DFT results

1. Sc2GeTe (No. 194), +3.6% uniaxial strain along [11-20]: hybrid DFT (HSE06) theoretical E_gap 0.00 eV
2. PtIr2Ti3 (No. 123), +1.2% biaxial strain in the (001) plane: hybrid DFT (HSE06) electronic DOS in a window of about ±0.2 eV centered on the Fermi energy 0.716 states/eV per atom, average in-plane stress (tensile positive) 4.478 GPa
3. Nb3VAu4 (I4/mmm): hybrid DFT (HSE06) cell volume per atom 17.1 Å³/atom
4. Mg2SSe (No. 166), +1% biaxial strain in the (0001) plane: hybrid DFT (HSE06) cell volume per atom 19.1 Å³/atom
5. nickel monogermanide (No. 129), -1.5% biaxial strain in the (110) plane: hybrid DFT (HSE06) (remark: without LO-TO splitting) highest Γ-point phonon frequency 304 cm⁻¹
6. SnHf3Se5Te3 (No. 156): hybrid DFT (HSE06) theoretical E_gap 0.00 eV
7. CaLi2Na2P2 (No. 166), on the lattice of Na2Li2SrP2: hybrid DFT (HSE06) frequency of the lowest Γ-point optical mode (negative values denote imaginary frequencies) 120.9 cm⁻¹
8. Hf2ZrSnSe2S6 (Cm): r2SCAN+rVV10 largest normal-mode wavenumber at the simulation cell's Brillouin-zone center 322.7 cm⁻¹, mixing energy relative to Hf2ZrSnSe8 and Hf2ZrSnS8 in the C2/m structure 3.454 meV atom⁻¹
9. Mg4CdS2Se3 (No. 44): AM05 (remark: doubtful: it includes the strain energy of another functional's geometry) formation energy from the elements -1.11 eV per atom
10. WZr2S6 (No. 12): rVV10 (remark: doubtful: the cells may be in different spin or electronic states, so their differences needn't come from the stated change; without LO-TO splitting) highest Γ-point phonon frequency 340 cm⁻¹
11. ZnRa2TeO6 (No. 225): DFT (PBEsol) Poisson's ratio νH in the Hill approximation 0.340
12. InLiRbCsH6 (No. 156): DFT (r2SCAN) lattice constant a 6.207 Å, c-axis length 5.134 Å, theoretical density 3.357 g/cm^3, average distance from each atom to its closest neighbor 2.198 Å, shortest Li–neighbor distance in the first coordination shell 2.049 Å, maximum distance from Li to its first-shell neighbors 2.054 Å
13. SnVHf (No. 139): BLYP cell volume per atom 20.4 Å³/atom
14. TlBa2CsI6 (No. 146): r2SCAN+D4 formation energy from the elements -1.92 eV per atom
15. Nb2Pt (I4/mcm), +1.6% biaxial strain in the (001) plane: DFT (PBEsol) (remark: without LO-TO splitting) highest Γ-point phonon frequency 273 cm⁻¹
16. Co3GeAl2 (No. 123): DFT-LDA cell volume per atom 11.0 Å³/atom
17. AlHg2LiSe4 (No. 82): DFT (PBEsol) C13 36.96 GPa, C33 57.39 GPa, C44 20.06 GPa, Poisson's ratio νH in the Hill approximation 0.341, isotropic aggregate VP 3.258 km/s, S-wave velocity of the polycrystalline material 1.599 km/s
18. ZnIrPt2 (No. 65): DFT (PBEsol) theoretical E_gap 0.00 eV
19. InGa3PAs3 (Amm2): GFN1-xTB (tight binding) frequency of the lowest Γ-point optical mode (negative values denote imaginary frequencies) 21.55 cm⁻¹
20. CuPS3 (No. 136): hybrid DFT (HSE06) theoretical minimum direct energy gap 2.515 eV; vs measured: band gap = 2.2 eV (298 K, UV-vis diffuse reflectance)
21. Ni3Co (No. 166), +0.8% biaxial strain in the (0001) plane: r2SCAN+rVV10 net magnetization 0.99 μB per atom; vs measured: unstrained Co0.25Ni0.75 (alloy, Fm-3m): saturation moment per atom = 0.89 μB
22. strontium zincate (No. 166), -1% biaxial strain in the (10-10) plane: SevenNet-0 (machine-learned potential) cell volume per atom 19.5 Å³/atom; vs measured: unstrained SrZnO2 (Pnma): volume = 13.90 Å³/atom (diffraction)
23. Li4K4SeSTe2 (No. 107): hybrid DFT (HSE06) theoretical density 2.876 g/cm^3, average distance from each atom to its closest neighbor 2.879 Å, lattice constant a 6.528 Å, c-axis length 14.92 Å, mean bond length at the Se site for 4-fold coordination 2.736 Å, mean bond length at the S site for 4-fold coordination 2.564 Å
24. Mn3Nb2Ge (No. 166): DFT (PBEsol) bulk elastic modulus 231 GPa
25. PbIn2GeTe2 (No. 8), +1% biaxial strain in the (001) plane: r2SCAN+rVV10 cell volume per atom 34.9 Å³/atom
26. Sc2SSe2 (No. 71): DFT (r2SCAN) lattice constant a 3.738 Å, b 5.402 Å, c-axis length 11.53 Å, theoretical density 3.994 g/cm^3, average distance from each atom to its closest neighbor 2.633 Å, shortest S–neighbor distance in the first coordination shell 2.602 Å
27. L12 Pd3V, +2.25% uniaxial strain along [111], other dimensions held: WC (remark: not the ground state) electronic DOS in a window of about ±0.2 eV centered on the Fermi energy 1.235 states/eV per atom, average Fermi velocity 2.135 10⁵ m/s, DOS spin polarization near EF 87.12 %, highest spin moment of any atom 1.339 Bohr magnetons
28. PtSnVSe6 (No. 8): r2SCAN+D3(BJ) average of the 6 shortest interatomic distances from the V site 2.544 Å
29. Pb2GeSi9 (P3m1): hybrid DFT (HSE06) frequency of the lowest Γ-point optical mode (negative values denote imaginary frequencies) 30.40 cm⁻¹
30. Ca4TeSIBr (P2/m): hybrid DFT (HSE06) bulk elastic modulus 29 GPa
31. NbCo2Si2 (No. 139), on the lattice of Co2HfSi2: DFT (PBEsol) electronic DOS in a window of about ±0.2 eV centered on the Fermi energy 0.663 states/eV per atom
32. AlMnIr2 (No. 123): DFT (r2SCAN) theoretical density 14.07 g/cm^3, average distance from each atom to its closest neighbor 2.601 Å, lattice constant a 3.011 Å, c-axis length 6.074 Å, average of the 8 shortest interatomic distances from the Mn site 2.643 Å